BaZnOSe (P3m1) by r²SCAN → volume per atom 22.9 Å^3/atom
orthorhombic BaSm₂Te₄ (Pnma, orthorhombic) by r2SCAN+rVV10 → volume per atom 36.5 Å^3/atom; vs measured: volume = 36.07 Å³/atom (diffraction)
tetragonal La₂PdPt₄Zn₃ (P4̄m2, tetragonal) by r²SCAN → volume per atom 19.2 Å^3/atom
orthorhombic ordered Cs₀.₈Rb₀.₂Cl (Immm, orthorhombic) by r2SCAN+rVV10 → volume per atom 40.2 Å^3/atom
orthorhombic TiAuGa (Cmcm, orthorhombic) by r²SCAN → volume per atom 16.3 Å^3/atom
tetragonal BaTiSe₂S (P4/mmm, tetragonal) by r2SCAN+rVV10 → volume per atom 24.4 Å^3/atom
rhombohedral LuAu₃Al₇ (R3̄c, rhombohedral) by r²SCAN → volume per atom 17.6 Å^3/atom; vs measured: volume = 17.52 Å³/atom (diffraction)
C24H40N2O4 (P-1) by r2SCAN+rVV10 → volume per atom 7.9 Å^3/atom
tetragonal Nb₄NiP (P4/mcc, tetragonal) by r²SCAN → volume per atom 15.6 Å^3/atom
monoclinic NpO₂Br (P2₁/m, monoclinic) by r2SCAN+rVV10 → volume per atom 20.3 Å^3/atom
orthorhombic BaPbGeO₄ (P2₁2₁2₁, orthorhombic) by r²SCAN → volume per atom 17.5 Å^3/atom
orthorhombic Y₂RhSe (Cmcm, orthorhombic) by r²SCAN → volume per atom 22.9 Å^3/atom
orthorhombic ordered CaGa₁.₅Al₀.₅ (Fmmm, orthorhombic) by r²SCAN → volume per atom 23.2 Å^3/atom
monoclinic SrAt₃ (P2₁/m, monoclinic) by r2SCAN+rVV10 → volume per atom 43.2 Å^3/atom
cubic ScCu₄Zn (F4̄3m, cubic) by r²SCAN → volume per atom 13.5 Å^3/atom
monoclinic Sc₈PtSn₂ (C2/m, monoclinic) by r²SCAN → volume per atom 23.1 Å^3/atom
monoclinic Zr₄AsTe₅ (C2/m, monoclinic) by r2SCAN+rVV10 → volume per atom 27.2 Å^3/atom
tetragonal Sc₄NiCu₃ (P4/mmm, tetragonal) by r²SCAN → volume per atom 16.6 Å^3/atom
trigonal Fr₃La(PO₄)₂ (P3̄m1, trigonal) by r²SCAN → volume per atom 19.6 Å^3/atom
tetragonal Sn₅SbTe₄ (I4/mmm, tetragonal) by r2SCAN+rVV10 → volume per atom 30.9 Å^3/atom
monoclinic Sr₂BiSbO₆ (P2₁/c, monoclinic) by r²SCAN → volume per atom 14.7 Å^3/atom
SrCa7Mn7TiO24 (R3m) by r2SCAN+U → volume per atom 10.6 Å^3/atom
trigonal HfTa₃Mn₈ (P3m1, trigonal) by r²SCAN → volume per atom 14.6 Å^3/atom
rhombohedral ReC₂O₂I₂ (R3̄, rhombohedral) by r2SCAN+rVV10 → volume per atom 23.7 Å^3/atom; vs measured: volume = 24.28 Å³/atom (diffraction)